Computed values

MgCr<sub>3</sub>VS<sub>8</sub> (R3m) | HSE06 | calculated least direct gap 1.13 eV
LiNi2O4 (Imma) | HSE06 | calculated least direct gap 2.51 eV | density 4.90 g/cm³
SrMn<sub>2</sub>As<sub>2</sub> (I4/mmm) | r2SCANh | calculated least direct gap 1.53 eV | density 5.15 g/cm³ | energy above competing phases 36 meV/atom
thortveitite-type Ca<sub>2</sub>As<sub>2</sub>O<sub>7</sub> | HSE06 | calculated least direct gap 5.71 eV
ZnAsP (I212121) | r2SCANh | calculated least direct gap 2.29 eV | density 4.76 g/cm³ | energy above competing phases 111 meV/atom
wurtzite MgTe | HSE06 | calculated least direct gap 3.31 eV [measured: band gap = 3.49 eV (β, wurtzite, direct)]
TlYS<sub>2</sub> (R-3m) | HSE06 | calculated least direct gap 3.25 eV | calculated band gap with spin-orbit coupling 1.92 eV
MgIn2GeN4 (I-42m) | HSE06 | calculated least direct gap 1.95 eV
LiScSi2O6 (C2/c) | HSE06 | calculated least direct gap 7.21 eV
PdSeS (P2<sub>1</sub>2<sub>1</sub>2<sub>1</sub>) | HSE06 | calculated least direct gap 1.30 eV [measured: PdSeS (alloy, Pbca): band gap = 0.65 eV]
BaAg<sub>2</sub>O<sub>2</sub> (I4<sub>1</sub>/amd) | HSE06 | calculated least direct gap 3.06 eV
SrMg<sub>5</sub>P<sub>4</sub> (P-3m1) | HSE06 | calculated least direct gap 2.70 eV
Ag<sub>2</sub>AlBO<sub>4</sub> (I-4) | HSE06 | calculated least direct gap 2.87 eV
LaAuO<sub>2</sub> (P6<sub>3</sub>/mmc) | HSE06 | calculated least direct gap 3.84 eV | calculated band gap with spin-orbit coupling 3.46 eV
Cu<sub>3</sub>Ga<sub>3</sub>SiSe<sub>8</sub> (P-4) | HSE06 | calculated least direct gap 1.98 eV | calculated band gap with spin-orbit coupling 1.90 eV
NaLaO<sub>2</sub> (I4<sub>1</sub>/amd) | HSE06 | calculated least direct gap 4.62 eV